Relaxed structures from a DFT study of Rh on Dy's site in Dy2O3 (Ia-3)

They can include metastable forms and reference structures, such as a clean host or a free molecule. Learned potentials proposed many of the starting structures, and made any amorphous part.

A periodic cell (Dy31O48Rh), relaxed in r2SCAN with forces of up to 0.10 eV/Å left:
80
Lattice="0 0 -10.5989 0 10.5989 0 10.5989 0 0" pbc="T T T"
Dy 0.061 0.045 -10.559
Dy 5.27 0.046 -10.579
Dy 5.29 5.302 -10.597
Dy 7.948 7.634 -10.584
Dy 2.669 8.341 -10.554
O 3.675 1.361 -9.557
O 6.784 3.932 -9.557
O 1.502 6.694 -9.552
O 9.163 9.246 -9.553
O 9.552 1.506 -9.222
O 1.023 3.827 -9.235
O 6.307 6.83 -9.222
O 6.668 1.056 -9.108
O 3.911 4.251 -9.106
O 9.221 6.37 -9.088
O 4.258 9.243 -9.131
O 1.507 9.606 -9.033
Dy 5.263 2.621 -8.31
Dy 0.046 7.975 -8.279
Rh 3.072 0 -7.951
Dy 8.298 0 -7.952
Dy 2.299 5.299 -7.951
Dy 7.598 5.299 -7.951
Dy 0.047 2.623 -7.623
Dy 5.263 7.978 -7.593
O 1.507 0.992 -6.869
O 4.259 1.356 -6.771
O 9.221 4.228 -6.815
O 3.912 6.349 -6.796
O 6.668 9.543 -6.794
O 6.308 3.77 -6.68
O 1.023 6.773 -6.668
O 9.552 9.093 -6.68
O 3.663 9.242 -6.355
O 9.163 1.353 -6.35
O 1.502 3.904 -6.35
O 6.784 6.667 -6.345
Dy 2.669 2.258 -5.349
Dy 7.947 2.966 -5.319
Dy 5.29 5.297 -5.305
Dy 10.587 5.278 -5.301
Dy 2.619 7.595 -5.303
Dy 7.955 8.285 -5.3
Dy 0.061 10.555 -5.343
Dy 5.271 10.555 -5.324
O 6.777 1.351 -4.28
O 3.799 3.912 -4.274
O 9.103 6.667 -4.251
O 1.493 9.206 -4.214
O 1.056 1.492 -3.977
O 9.532 3.791 -3.94
O 4.245 6.799 -3.928
O 6.344 9.087 -3.927
O 3.926 1.032 -3.833
O 6.67 4.245 -3.816
O 1.351 6.332 -3.797
O 9.241 9.561 -3.821
Dy 5.293 2.645 -3.008
Dy 10.594 7.951 -2.971
Dy 2.31 0 -2.652
Dy 7.611 0 -2.652
Dy 2.988 5.3 -2.653
Dy 8.278 5.299 -2.651
Dy 10.594 2.648 -2.333
Dy 5.294 7.954 -2.296
O 9.241 1.038 -1.483
O 1.352 4.268 -1.508
O 6.669 6.353 -1.487
O 3.927 9.567 -1.472
O 6.345 1.512 -1.379
O 4.245 3.801 -1.377
O 9.532 6.808 -1.364
O 1.055 9.108 -1.326
O 1.493 1.393 -1.089
O 9.103 3.931 -1.052
O 3.799 6.687 -1.03
O 6.78 9.247 -1.028
Dy 7.955 2.314 -0.004
Dy 2.619 3.004 -0.001
Dy 10.586 5.321 -0.003

A periodic cell (Dy31O48Rh, atomic moments summing to 2 μB), relaxed in r2SCAN with forces of up to 0.18 eV/Å left:
80
Lattice="0 0 -10.5989 0 10.5989 0 10.5989 0 0" pbc="T T T"
Dy 0.023 0.046 -10.591
Dy 5.287 0.021 -10.565
Dy 5.291 5.308 -10.596
Dy 7.948 7.623 -10.591
Dy 2.667 8.333 -10.564
O 3.826 1.421 -9.643
O 6.782 3.932 -9.559
O 9.154 9.239 -9.555
O 1.495 6.706 -9.546
O 9.551 1.513 -9.232
O 1.03 3.822 -9.235
O 6.317 6.827 -9.229
O 6.688 1.048 -9.1
O 3.915 4.264 -9.106
O 9.221 6.361 -9.086
O 4.188 9.219 -9.132
O 1.446 9.645 -9.011
Dy 5.265 2.615 -8.313
Dy 0.017 7.956 -8.273
Dy 8.307 0 -7.951
Dy 2.301 5.3 -7.951
Dy 7.59 5.299 -7.951
Rh 2.887 10.596 -7.951
Dy 0.018 2.642 -7.63
Dy 5.264 7.984 -7.59
O 1.448 0.954 -6.893
O 4.193 1.382 -6.768
O 9.222 4.238 -6.818
O 3.915 6.336 -6.796
O 6.688 9.551 -6.803
O 6.318 3.773 -6.673
O 1.03 6.777 -6.668
O 9.55 9.086 -6.671
O 1.496 3.893 -6.357
O 9.155 1.36 -6.347
O 6.782 6.668 -6.344
O 3.824 9.181 -6.262
Dy 2.668 2.266 -5.339
Dy 7.948 2.976 -5.312
Dy 5.291 5.291 -5.307
Dy 10.595 5.285 -5.299
Dy 2.643 7.595 -5.296
Dy 7.944 8.281 -5.299
Dy 0.025 10.552 -5.313
Dy 5.287 10.579 -5.338
O 6.797 1.368 -4.266
O 3.794 3.904 -4.276
O 9.107 6.668 -4.252
O 1.497 9.21 -4.224
O 1.051 1.487 -3.973
O 9.542 3.796 -3.938
O 4.252 6.783 -3.92
O 6.348 9.101 -3.928
O 3.931 1.039 -3.828
O 6.67 4.248 -3.811
O 1.359 6.331 -3.797
O 9.24 9.557 -3.814
Dy 5.299 2.643 -2.999
Dy 0.001 7.945 -2.975
Dy 2.32 0.001 -2.652
Dy 7.605 0 -2.652
Dy 2.993 5.299 -2.652
Dy 8.281 5.3 -2.652
Dy 0.002 2.654 -2.329
Dy 5.299 7.956 -2.305
O 9.24 1.043 -1.49
O 1.359 4.269 -1.507
O 6.67 6.35 -1.493
O 3.931 9.56 -1.475
O 6.349 1.499 -1.375
O 4.253 3.817 -1.384
O 9.542 6.802 -1.366
O 1.051 9.112 -1.331
O 1.496 1.389 -1.08
O 9.107 3.931 -1.053
O 3.793 6.695 -1.028
O 6.797 9.231 -1.038
Dy 7.944 2.318 -0.004
Dy 2.643 3.003 -0.008
Dy 10.594 5.314 -0.005

A periodic cell (Dy31O48Rh, charge +2, atomic moments summing to 2 μB), relaxed in r2SCAN with forces of up to 0.15 eV/Å left:
80
Lattice="0 0 -10.5989 0 10.5989 0 10.5989 0 0" pbc="T T T"
Dy 0.026 0.059 -10.592
Dy 7.963 7.627 -10.59
Dy 2.678 8.321 -10.58
O 6.785 3.935 -9.542
O 1.499 6.717 -9.541
O 9.183 9.246 -9.549
O 3.474 1.26 -9.363
O 9.541 1.506 -9.226
O 1.02 3.841 -9.237
O 6.306 6.836 -9.228
O 6.641 1.062 -9.11
O 3.916 4.201 -9.103
O 9.222 6.378 -9.08
O 4.246 9.284 -9.12
O 1.579 9.652 -8.968
Dy 5.304 2.653 -8.268
Dy 0.022 7.949 -8.267
Rh 3.019 0.001 -7.952
Dy 8.296 0 -7.951
Dy 2.305 5.3 -7.951
Dy 7.613 5.299 -7.951
Dy 0.021 2.65 -7.637
Dy 5.303 7.947 -7.636
O 1.58 0.95 -6.935
O 4.247 1.314 -6.784
O 9.222 4.221 -6.822
O 3.915 6.397 -6.799
O 6.641 9.537 -6.793
O 6.307 3.763 -6.674
O 1.019 6.757 -6.666
O 9.541 9.092 -6.677
O 3.47 9.339 -6.543
O 9.184 1.353 -6.353
O 1.5 3.882 -6.361
O 6.785 6.665 -6.36
Dy 5.337 -0.001 -5.287
Dy 2.678 2.279 -5.322
Dy 7.963 2.972 -5.313
Dy 5.296 5.309 -5.298
Dy 10.585 5.269 -5.3
Dy 2.585 7.577 -5.293
Dy 7.955 8.267 -5.301
Dy 0.027 10.54 -5.312
O 6.783 1.343 -4.293
O 3.804 3.914 -4.274
O 9.113 6.667 -4.249
O 1.516 9.211 -4.225
O 1.065 1.492 -3.993
O 9.538 3.787 -3.936
O 4.239 6.811 -3.936
O 6.349 9.099 -3.924
O 3.943 1.032 -3.838
O 6.67 4.244 -3.821
O 1.368 6.335 -3.814
O 9.254 9.564 -3.822
Dy 5.297 2.658 -2.997
Dy 0 7.943 -2.967
Dy 2.326 0.001 -2.652
Dy 7.625 -0.001 -2.652
Dy 2.995 5.299 -2.652
Dy 8.277 5.3 -2.652
Dy 0.001 2.656 -2.337
Dy 5.297 7.941 -2.307
O 9.254 1.036 -1.483
O 1.368 4.264 -1.489
O 6.669 6.355 -1.482
O 3.942 9.567 -1.467
O 6.349 1.501 -1.38
O 4.239 3.788 -1.368
O 9.538 6.813 -1.367
O 1.066 9.108 -1.312
O 1.516 1.389 -1.078
O 9.113 3.932 -1.055
O 3.804 6.685 -1.03
O 6.783 9.256 -1.011
Dy 5.336 0.002 -0.018
Dy 7.954 2.331 -0.002
Dy 2.586 3.022 -0.012
Dy 5.295 5.29 -0.006
Dy 10.585 5.329 -0.004

A periodic cell (Dy31O48Rh, charge +4, atomic moments summing to 2 μB), relaxed in r2SCAN with forces of up to 0.23 eV/Å left:
80
Lattice="0 0 -10.5989 0 10.5989 0 10.5989 0 0" pbc="T T T"
Dy 7.958 7.632 -10.587
Dy 2.69 8.31 -10.581
O 6.781 3.937 -9.543
O 1.494 6.746 -9.527
O 9.2 9.243 -9.543
O 3.446 1.236 -9.335
O 9.538 1.503 -9.233
O 1.018 3.863 -9.245
O 6.294 6.851 -9.231
O 6.634 1.062 -9.108
O 3.916 4.191 -9.107
O 9.214 6.374 -9.079
O 4.204 9.341 -9.072
O 1.589 9.698 -8.916
Dy 5.322 2.672 -8.28
Dy 10.591 7.922 -8.251
Rh 3.018 0.002 -7.952
Dy 8.291 0 -7.951
Dy 2.311 5.302 -7.952
Dy 7.609 5.3 -7.951
Dy 10.591 2.678 -7.652
Dy 5.32 7.924 -7.623
O 1.588 0.901 -6.991
O 4.204 1.256 -6.832
O 9.214 4.226 -6.823
O 3.914 6.406 -6.793
O 6.632 9.534 -6.795
O 6.297 3.748 -6.671
O 1.014 6.738 -6.657
O 9.539 9.097 -6.67
O 3.439 9.362 -6.572
O 9.2 1.356 -6.358
O 1.496 3.854 -6.379
O 6.78 6.662 -6.359
Dy 2.689 2.289 -5.322
Dy 7.96 2.967 -5.314
Dy 5.297 5.302 -5.297
Dy 10.581 5.257 -5.301
Dy 2.578 7.551 -5.285
Dy 7.956 8.257 -5.304
Dy 0 10.535 -5.291
Dy 5.37 10.592 -5.265
O 6.791 1.337 -4.293
O 3.794 3.903 -4.281
O 9.12 6.662 -4.247
O 1.532 9.211 -4.235
O 1.081 1.497 -3.999
O 3.95 1.032 -3.852
O 9.535 3.783 -3.935
O 4.24 6.806 -3.932
O 6.355 9.101 -3.924
O 6.668 4.242 -3.824
O 1.377 6.334 -3.812
O 9.264 9.554 -3.812
Dy 5.303 2.661 -2.995
Dy 0.002 7.937 -2.954
Dy 2.346 -0.001 -2.652
Dy 7.637 0.001 -2.652
Dy 3.01 5.299 -2.651
Dy 8.269 5.3 -2.652
Dy -0.001 2.663 -2.351
Dy 5.304 7.937 -2.307
O 9.266 1.044 -1.491
O 1.376 4.263 -1.492
O 6.67 6.358 -1.481
O 3.951 9.567 -1.454
O 6.354 1.498 -1.38
O 4.241 3.795 -1.372
O 9.535 6.818 -1.369
O 1.081 9.103 -1.304
O 1.533 1.389 -1.067
O 9.119 3.937 -1.056
O 3.796 6.697 -1.024
O 6.793 9.263 -1.012
Dy 5.369 0.008 -0.039
Dy 0.003 0.064 -0.01
Dy 7.954 2.341 -0.001
Dy 2.582 3.05 -0.02
Dy 5.298 5.298 -0.009
Dy 10.58 5.343 -0.004

A periodic cell (Dy31O48Rh, charge -2), relaxed in r2SCAN:
80
Lattice="0 0 -10.5989 0 10.5989 0 10.5989 0 0" pbc="T T T"
Dy 5.271 5.342 -10.593
Dy 10.572 5.302 -10.594
Dy 7.946 7.618 -10.592
Dy 2.602 8.331 -10.582
Dy 5.241 0.004 -10.513
O 3.993 1.568 -9.81
O 6.789 3.965 -9.577
O 1.478 6.677 -9.582
O 9.095 9.239 -9.574
O 9.533 1.517 -9.257
O 1.026 3.796 -9.243
O 6.336 6.837 -9.216
O 1.293 9.701 -9.242
O 6.691 1.039 -9.084
O 3.902 4.315 -9.119
O 9.24 6.375 -9.104
O 4.096 9.032 -9.106
Dy 5.256 2.635 -8.321
Dy 0.085 8.03 -8.274
Dy 2.274 5.292 -7.967
Dy 7.617 5.321 -7.952
Dy 8.305 10.591 -7.963
Rh 2.623 9.805 -7.7
Dy 0.061 2.557 -7.629
Dy 5.254 7.984 -7.553
O 1.429 0.853 -6.801
O 9.262 4.205 -6.846
O 3.898 6.323 -6.803
O 6.7 9.563 -6.813
O 6.406 3.87 -6.707
O 0.973 6.697 -6.694
O 9.526 9.072 -6.675
O 4.488 1.755 -6.501
O 9.135 1.351 -6.358
O 1.508 3.847 -6.372
O 6.772 6.679 -6.33
O 3.953 9.217 -6.11
Dy 5.34 0.081 -5.356
Dy 2.702 2.232 -5.367
Dy 2.598 7.648 -5.389
Dy 7.944 2.983 -5.34
Dy -0.001 5.249 -5.322
Dy 5.267 5.272 -5.325
Dy 7.933 8.29 -5.295
Dy 0.062 10.529 -5.341
O 3.771 3.915 -4.253
O 9.092 6.641 -4.278
O 6.846 1.401 -4.212
O 1.486 9.196 -4.209
O 1.037 1.47 -3.951
O 9.519 3.791 -3.948
O 4.246 6.798 -3.948
O 6.357 9.121 -3.921
O 3.937 1.034 -3.777
O 6.653 4.254 -3.82
O 1.354 6.331 -3.848
O 9.221 9.52 -3.792
Dy 5.287 2.648 -2.985
Dy 10.59 7.928 -3.004
Dy 2.305 0 -2.655
Dy 2.984 5.327 -2.684
Dy 8.264 5.297 -2.666
Dy 7.593 10.591 -2.642
Dy 10.593 2.657 -2.349
Dy 5.275 7.973 -2.326
O 9.194 1.095 -1.534
O 1.341 4.289 -1.537
O 6.654 6.357 -1.511
O 3.91 9.558 -1.459
O 6.321 1.472 -1.359
O 4.26 3.869 -1.405
O 9.532 6.787 -1.383
O 1.006 9.109 -1.402
O 1.472 1.403 -1.096
O 9.08 3.935 -1.062
O 3.78 6.707 -1.056
O 6.78 9.217 -1.036
Dy 10.567 0.032 -0.057
Dy 7.911 2.32 -0.009
Dy 2.659 3.009 -0.034

A periodic cell (Dy31O48Rh, charge -2, atomic moments summing to 2 μB), relaxed in r2SCAN with forces of up to 0.16 eV/Å left:
80
Lattice="0 0 -10.5989 0 10.5989 0 10.5989 0 0" pbc="T T T"
Dy 5.278 5.316 -10.59
Dy 7.935 7.608 -10.593
Dy 2.657 8.325 -10.574
Dy 5.258 10.587 -10.546
O 3.943 1.505 -9.768
O 6.778 3.926 -9.578
O 1.494 6.673 -9.568
O 9.083 9.228 -9.568
O 4.367 8.948 -9.328
O 9.546 1.506 -9.246
O 1.027 3.814 -9.244
O 6.366 6.773 -9.211
O 1.3 9.541 -9.19
O 6.693 1.036 -9.106
O 3.902 4.286 -9.11
O 9.236 6.34 -9.111
Dy 5.237 2.596 -8.324
Dy 0.024 7.969 -8.293
Dy 8.297 -0.001 -7.96
Dy 2.282 5.297 -7.96
Dy 7.589 5.297 -7.956
Dy 0.005 2.641 -7.622
Dy 5.275 7.984 -7.593
Rh 2.673 10.091 -7.62
O 1.321 1.107 -6.783
O 9.225 4.252 -6.801
O 3.9 6.334 -6.813
O 6.692 9.567 -6.811
O 6.365 3.835 -6.698
O 0.995 6.746 -6.682
O 9.536 9.087 -6.686
O 4.388 1.644 -6.554
O 9.087 1.366 -6.355
O 1.493 3.932 -6.349
O 6.783 6.677 -6.339
O 3.946 9.136 -6.134
Dy 2.663 2.28 -5.357
Dy 0.054 10.567 -5.364
Dy 5.309 0.045 -5.338
Dy 7.935 2.991 -5.322
Dy 5.274 5.29 -5.33
Dy 10.59 5.286 -5.308
Dy 2.618 7.612 -5.333
Dy 7.937 8.303 -5.306
O 3.781 3.931 -4.26
O 9.084 6.668 -4.257
O 6.809 1.392 -4.241
O 1.484 9.21 -4.233
O 1.033 1.473 -3.937
O 9.528 3.799 -3.933
O 4.247 6.788 -3.939
O 6.359 9.11 -3.924
O 3.92 1.047 -3.788
O 6.653 4.263 -3.82
O 1.349 6.344 -3.816
O 9.23 9.553 -3.819
Dy 5.287 2.646 -2.993
Dy 10.59 7.958 -2.998
Dy 2.298 0 -2.66
Dy 7.601 0 -2.656
Dy 2.984 5.314 -2.668
Dy 8.271 5.298 -2.658
Dy 10.588 2.642 -2.332
Dy 5.28 7.966 -2.321
O 9.217 1.054 -1.511
O 1.347 4.268 -1.533
O 6.655 6.343 -1.501
O 3.911 9.557 -1.51
O 6.353 1.495 -1.393
O 4.25 3.841 -1.397
O 9.532 6.796 -1.382
O 1.022 9.112 -1.392
O 1.474 1.388 -1.069
O 9.094 3.932 -1.053
O 3.784 6.679 -1.058
O 6.806 9.211 -1.073
Dy 10.597 0.009 -0.013
Dy 7.923 2.306 -0.014
Dy 2.655 2.993 -0.016
Dy 10.594 5.311 -0.012

A periodic cell (Dy31O48Rh, charge -4), relaxed in r2SCAN with forces of up to 0.14 eV/Å left:
80
Lattice="0 0 -10.5989 0 10.5989 0 10.5989 0 0" pbc="T T T"
Dy 5.277 5.33 -10.577
Dy 10.584 5.322 -10.596
Dy 7.926 7.615 -10.56
Dy 2.719 8.365 -10.432
O 4 1.547 -9.821
O 6.789 3.928 -9.569
O 1.472 6.662 -9.632
O 9.089 9.23 -9.564
O 4.651 8.913 -9.502
O 9.547 1.509 -9.245
O 1.028 3.822 -9.239
O 6.369 6.732 -9.191
O 1.306 9.635 -9.178
O 6.711 1.061 -9.105
O 3.9 4.299 -9.107
O 9.227 6.322 -9.109
Dy 5.245 2.607 -8.32
Dy 0.111 8.011 -8.233
Dy 2.272 5.341 -7.957
Dy 8.284 10.591 -7.956
Dy 7.594 5.312 -7.935
Dy 0.007 2.645 -7.614
Dy 5.162 8.004 -7.614
Rh 2.556 9.416 -7.567
O 9.217 4.236 -6.773
O 3.904 6.222 -6.753
O 6.662 9.575 -6.82
O 1.316 1.212 -6.746
O 6.382 3.846 -6.688
O 0.876 6.628 -6.676
O 9.481 9.071 -6.691
O 4.443 1.72 -6.514
O 9.086 1.344 -6.362
O 1.507 3.95 -6.333
O 6.769 6.684 -6.325
O 3.969 9.116 -6.037
Dy 0.18 10.49 -5.468
Dy 2.663 2.283 -5.369
Dy 2.546 7.611 -5.411
Dy 5.291 0.056 -5.349
Dy 7.93 2.968 -5.328
Dy 10.58 5.242 -5.27
Dy 5.276 5.304 -5.298
Dy 7.916 8.298 -5.307
O 6.809 1.392 -4.24
O 3.777 3.943 -4.224
O 9.064 6.653 -4.239
O 1.491 9.178 -4.167
O 1.046 1.45 -3.925
O 9.502 3.759 -3.91
O 4.262 6.791 -3.903
O 6.363 9.124 -3.924
O 3.921 1.05 -3.774
O 6.663 4.245 -3.794
O 1.322 6.325 -3.791
O 9.251 9.538 -3.835
Dy 5.28 2.651 -2.995
Dy 10.587 7.96 -2.972
Dy 7.646 0.006 -2.692
Dy 2.989 5.344 -2.653
Dy 8.263 5.294 -2.642
Dy 2.299 10.584 -2.643
Dy 0.012 2.624 -2.334
Dy 5.277 7.985 -2.306
O 9.238 1.061 -1.514
O 1.351 4.262 -1.533
O 6.652 6.348 -1.49
O 3.929 9.586 -1.515
O 6.406 1.528 -1.416
O 4.256 3.851 -1.392
O 9.511 6.798 -1.365
O 1.035 9.101 -1.359
O 1.486 1.389 -1.057
O 9.095 3.928 -1.057
O 6.871 9.231 -1.118
O 3.79 6.697 -1.03
Dy 5.315 0.031 -0.003
Dy 7.949 2.317 -0.007
Dy 2.659 3.004 -0.009
Dy 0.012 10.594 0

A periodic cell (Dy31O48Rh, charge -3, atomic moments summing to 0.9 μB), relaxed in r2SCAN with forces of up to 0.11 eV/Å left:
80
Lattice="0 0 -10.5989 0 10.5989 0 10.5989 0 0" pbc="T T T"
Dy 5.264 -0.001 -10.551
Dy 5.268 5.334 -10.588
Dy 10.577 5.311 -10.597
Dy 7.939 7.611 -10.581
Dy 2.648 8.343 -10.541
O 3.99 1.553 -9.821
O 6.78 3.942 -9.576
O 1.48 6.667 -9.605
O 9.088 9.231 -9.572
O 9.536 1.508 -9.252
O 4.366 8.972 -9.311
O 1.022 3.808 -9.244
O 6.357 6.783 -9.21
O 1.291 9.634 -9.222
O 6.694 1.042 -9.098
O 3.896 4.302 -9.116
O 9.232 6.345 -9.109
Dy 5.243 2.613 -8.324
Dy 0.095 8.015 -8.255
Dy 2.267 5.307 -7.963
Dy 7.6 5.313 -7.95
Dy 8.293 10.592 -7.963
Dy 0.019 2.611 -7.619
Dy 5.236 7.987 -7.576
Rh 2.616 9.57 -7.637
O 1.326 1.094 -6.761
O 9.226 4.231 -6.803
O 3.898 6.283 -6.796
O 6.686 9.568 -6.817
O 6.38 3.858 -6.701
O 0.922 6.66 -6.688
O 9.511 9.079 -6.682
O 4.449 1.727 -6.516
O 9.084 1.353 -6.359
O 1.498 3.912 -6.351
O 6.774 6.679 -6.33
O 3.986 9.134 -6.06
Dy 5.31 0.07 -5.357
Dy 2.664 2.256 -5.377
Dy 2.565 7.631 -5.408
Dy 0.091 10.542 -5.392
Dy 7.923 2.982 -5.333
Dy 10.582 5.249 -5.296
Dy 5.259 5.288 -5.319
Dy 7.926 8.297 -5.302
O 9.071 6.651 -4.257
O 6.817 1.397 -4.227
O 3.768 3.93 -4.247
O 1.476 9.198 -4.209
O 1.029 1.466 -3.928
O 9.503 3.776 -3.927
O 4.245 6.789 -3.933
O 6.36 9.121 -3.924
O 3.921 1.042 -3.786
O 6.646 4.253 -3.809
O 1.332 6.334 -3.822
O 9.225 9.537 -3.813
Dy 5.274 2.648 -2.99
Dy 10.582 7.949 -2.997
Dy 7.604 -0.001 -2.661
Dy 2.979 5.331 -2.676
Dy 8.258 5.295 -2.655
Dy 2.296 10.595 -2.66
Dy 10.591 2.64 -2.334
Dy 5.27 7.975 -2.329
O 9.207 1.072 -1.521
O 1.34 4.274 -1.536
O 6.647 6.351 -1.504
O 3.912 9.565 -1.502
O 6.354 1.498 -1.388
O 4.25 3.86 -1.401
O 9.523 6.792 -1.38
O 1.016 9.107 -1.394
O 1.473 1.392 -1.077
O 9.08 3.932 -1.056
O 3.78 6.698 -1.053
O 6.809 9.217 -1.07
Dy 10.587 0.011 -0.026
Dy 7.92 2.314 -0.01
Dy 2.654 3.003 -0.023

A periodic cell (Dy31O48Rh, charge -1, atomic moments summing to 1 μB), relaxed in r2SCAN with forces of up to 0.10 eV/Å left:
80
Lattice="0 0 -10.5989 0 10.5989 0 10.5989 0 0" pbc="T T T"
Dy 5.25 0.015 -10.533
O 3.975 1.551 -9.798
O 6.79 3.951 -9.574
O 1.475 6.684 -9.562
O 9.102 9.233 -9.569
O 9.545 1.506 -9.243
O 1.028 3.804 -9.237
O 6.325 6.838 -9.226
O 1.315 9.635 -9.16
O 6.692 1.031 -9.089
O 3.905 4.309 -9.111
O 9.227 6.365 -9.105
O 4.092 9.075 -9.111
Dy 5.254 2.62 -8.32
Dy 0.012 7.969 -8.287
Dy 2.284 5.293 -7.962
Dy 7.605 5.304 -7.954
Dy 8.301 10.593 -7.956
Rh 2.697 10.042 -7.776
Dy 0.047 2.587 -7.624
Dy 5.276 7.97 -7.58
O 1.433 0.87 -6.82
O 9.255 4.222 -6.842
O 3.9 6.354 -6.801
O 6.686 9.554 -6.807
O 6.386 3.85 -6.699
O 1.008 6.752 -6.681
O 9.537 9.074 -6.674
O 4.431 1.682 -6.539
O 9.138 1.355 -6.353
O 1.504 3.866 -6.365
O 6.776 6.676 -6.342
O 3.848 9.253 -6.233
Dy 5.323 0.062 -5.345
Dy 2.697 2.253 -5.348
Dy 7.944 2.984 -5.335
Dy 5.28 5.275 -5.325
Dy 10.596 5.265 -5.318
Dy 2.621 7.616 -5.326
Dy 7.934 8.286 -5.295
Dy 0.037 10.548 -5.319
O 3.782 3.917 -4.261
O 9.097 6.649 -4.272
O 6.824 1.387 -4.239
O 1.491 9.203 -4.223
O 1.039 1.473 -3.951
O 9.532 3.794 -3.949
O 4.244 6.8 -3.946
O 6.344 9.112 -3.929
O 3.934 1.029 -3.782
O 6.658 4.253 -3.822
O 1.36 6.337 -3.836
O 9.222 9.529 -3.798
Dy 5.293 2.647 -2.987
Dy 10.587 7.933 -2.996
Dy 2.988 5.312 -2.674
Dy 8.271 5.293 -2.664
Dy 2.307 0.003 -2.65
Dy 7.592 10.592 -2.646
Dy 10.592 2.651 -2.341
Dy 5.285 7.967 -2.319
O 9.209 1.063 -1.514
O 1.344 4.283 -1.535
O 6.659 6.351 -1.51
O 3.912 9.547 -1.462
O 6.334 1.476 -1.368
O 4.258 3.857 -1.405
O 9.538 6.787 -1.381
O 1.015 9.106 -1.378
O 1.473 1.393 -1.079
O 9.088 3.926 -1.06
O 3.784 6.694 -1.05
O 6.784 9.217 -1.046
Dy 10.576 0.034 -0.037
Dy 7.921 2.312 -0.005
Dy 2.66 3.01 -0.029
Dy 5.282 5.318 0
Dy 10.578 5.294 -0.004
Dy 7.942 7.617 -0.007
Dy 2.618 8.304 -0.005

A periodic cell (Dy31O48Rh, charge +1, atomic moments summing to 1 μB), relaxed in r2SCAN:
80
Lattice="0 0 -10.5989 0 10.5989 0 10.5989 0 0" pbc="T T T"
Dy 5.296 0.024 -10.592
Dy 0.039 0.051 -10.579
Dy 2.609 3.001 -10.597
Dy 7.955 7.631 -10.589
Dy 2.67 8.329 -10.57
O 6.785 3.934 -9.55
O 9.173 9.245 -9.55
O 1.5 6.707 -9.545
O 3.604 1.295 -9.438
O 9.547 1.506 -9.225
O 1.026 3.829 -9.235
O 6.306 6.834 -9.228
O 6.655 1.059 -9.107
O 3.917 4.23 -9.106
O 9.221 6.374 -9.084
O 4.234 9.258 -9.125
O 1.541 9.643 -8.993
Dy 5.282 2.639 -8.286
Dy 0.032 7.962 -8.273
Rh 3.026 0 -7.953
Dy 8.297 0 -7.951
Dy 2.307 5.3 -7.951
Dy 7.606 5.299 -7.951
Dy 0.032 2.637 -7.63
Dy 5.282 7.96 -7.617
O 1.54 0.958 -6.91
O 4.234 1.339 -6.778
O 9.221 4.225 -6.819
O 3.917 6.369 -6.796
O 6.655 9.54 -6.796
O 6.306 3.765 -6.674
O 1.026 6.77 -6.668
O 9.547 9.092 -6.678
O 3.601 9.305 -6.466
O 9.173 1.354 -6.352
O 1.501 3.893 -6.358
O 6.785 6.665 -6.352
Dy 2.671 2.269 -5.334
Dy 7.955 2.968 -5.314
Dy 5.293 5.303 -5.3
Dy 10.589 5.276 -5.302
Dy 2.609 7.598 -5.306
Dy 7.952 8.277 -5.301
Dy 0.04 10.548 -5.325
Dy 5.296 10.576 -5.311
O 6.777 1.347 -4.287
O 3.801 3.913 -4.272
O 9.11 6.668 -4.251
O 1.504 9.21 -4.221
O 1.058 1.492 -3.986
O 9.538 3.791 -3.939
O 4.241 6.81 -3.935
O 6.342 9.095 -3.928
O 3.933 1.033 -3.835
O 6.671 4.245 -3.816
O 1.367 6.338 -3.813
O 9.246 9.562 -3.821
Dy 5.295 2.65 -3.004
Dy 10.598 7.946 -2.971
Dy 2.318 0 -2.652
Dy 7.614 0 -2.652
Dy 2.99 5.299 -2.652
Dy 8.281 5.3 -2.652
Dy 0 2.653 -2.334
Dy 5.295 7.949 -2.3
O 9.246 1.038 -1.483
O 1.368 4.261 -1.491
O 6.671 6.354 -1.487
O 3.933 9.566 -1.469
O 6.342 1.505 -1.376
O 4.241 3.79 -1.369
O 9.538 6.809 -1.365
O 1.058 9.107 -1.319
O 1.504 1.39 -1.083
O 9.11 3.931 -1.053
O 3.8 6.686 -1.032
O 6.778 9.252 -1.017
Dy 7.953 2.323 -0.003
Dy 5.293 5.296 -0.003
Dy 10.589 5.323 -0.003
